Computed values

- Al₃P₂As in P3m1, ε_[0001] = -0.5%, uniaxial: HSE06@PBE calculated band gap 2.24 eV
- Ge₇Sn in P3m1, (0001) in-plane biaxial strain of +1%: HSE06 calculated band gap 0.00 eV [measured: Ge7Sn (alloy, Fd-3m): band gap 0.44 eV (film, 295 K, micro-photoluminescence peak of the direct band-edge emission)]
- Ni₃Te₂ in P2₁/m, under biaxial strain of +1% in the (001) plane, other dimensions fixed: revPBE calculated band gap 0.00 eV
- rutile-type ZrO₂: HSEsol calculated band gap 5.10 eV [measured: ZrO2 (P21/c): band gap 5.5 eV]
- PbSnSSe in Pmm2, +4.5% shear deformation between [010] and [100]: PBE calculated band gap 0.00 eV
- Sc₂Ge₂Se₅ in P3̄m1: HSE06 calculated band gap 1.19 eV
- 6H-SiC in P63mc, +1.6% biaxial strain in the (0001) plane: PBEsol calculated band gap 1.82 eV [measured: unstrained SiC (6H, P63mc): band gap 2.86 eV (298 K, indirect)]
- CuV₂S₄ in Fd3̄m: HSE03 calculated band gap 0.00 eV [measured: band gap 0 eV (spinel, a metal, no gap)]
- beta-LiAl in Fd-3m, at 4 GPa: PBE calculated band gap 0.00 eV [measured: LiAl (NaTl type, Fd-3m) at ambient pressure: band gap 0 eV (metallic, no gap)]
- InGaPAs in R3m: HSE06 calculated band gap 0.87 eV
- LaLuY₂O₆ in Pm, under uniaxial strain of -3% in the [010] direction, other dimensions fixed: WC calculated band gap 3.81 eV
- cristobalite-type BPO₄ in I4̄, (001) in-plane biaxial strain of +0.75%: HSE06@PBE calculated band gap 9.54 eV
- InGaN₂ in P3m1, P3m1 atomic arrangement with 50% mixed pairs: PBEsol calculated band gap 0.30 eV [measured: In0.5Ga0.5N (alloy, wurtzite, P63mc): band gap 1.75 eV (film, 295 K, optical absorption)]
- Al₅P₄As in I4̄, (001) in-plane biaxial strain of -2%: r2SCAN calculated band gap 1.72 eV
- MnPO₃, freestanding sheet: PBE (remark: not the ground state) calculated band gap 1.41 eV
- InGaTe2 in P-6m2, +0.8% biaxial strain in the (0001) plane: rVV10 calculated band gap 0.00 eV
- Na₃AgO in Pm3̄m, under biaxial strain of -2.4% in the (001) plane, other dimensions fixed: HSE06@PBE calculated band gap 0.42 eV
- cubic SrSnO₃, ε_[001] = +1%, uniaxial: PBE calculated band gap 0.88 eV [measured: unstrained SrSnO3 (orthorhombic perovskite, Pnma): band gap 4.27 eV (indirect)]
- monoclinic TiO, (001) in-plane biaxial strain of +1%: LDA calculated band gap 0.00 eV
- MgZnO₂ in P3m1: HSE06@PBE calculated band gap 3.58 eV [measured: MgZnO2 (alloy, P63mc): band gap 4.5 eV (film)]
- rocksalt AgBr in Fm3̄m, at 4 GPa: GW (G0W0 from PBE) calculated band gap 1.74 eV [measured: AgBr (Fm-3m) at ambient pressure: band gap 2.69 eV (4.2 K, optical absorption)]
- AlB₂N₂P in Cm: mBJ calculated band gap 2.39 eV
- LaScO₃ in P3m1, with the lattice vectors of LaLuO₃: HSE06 calculated band gap 4.98 eV [measured: unstrained LaScO3 (Pnma): band gap 6.0 eV (onset of optical conductivity)]
- Pb₄S₃Se in Cmmm, (001) in-plane biaxial strain of -3%: HSE06 calculated band gap 0.48 eV
- Hf3TiN4 in Pm-3m, -1.5% biaxial strain in the (001) plane: PBEsol calculated band gap 0.00 eV
- Pb₂HfTiO₆ in Fm3̄m, under biaxial strain of -2.25% in the (001) plane, other dimensions fixed: vdW-DF calculated band gap 2.46 eV
- InGaAl2O6 in R3: HSE06@PBE calculated band gap 4.78 eV
- Li₂NiMn₃O₈ in R3̄m: HSE06 (remark: not the ground state) calculated band gap 2.11 eV
- In₂Ga₅N₇ in I4̄m2, (001) in-plane biaxial strain of +1.6%: LDA calculated band gap 0.88 eV
- Sn₂Ge₅Si in P3m1, +1.2% shear deformation between [0001] and [112̄0]: PBEsol calculated band gap 0.00 eV
- TiPdGe in P4/nmm: WC calculated band gap 0.00 eV
- alpha-Zn₃P₂, under uniaxial strain of -3% in the [110] direction, other dimensions fixed: HSE06@PBE calculated band gap 0.94 eV [measured: unstrained Zn3P2 (P42/nmc): band gap 1.5 eV]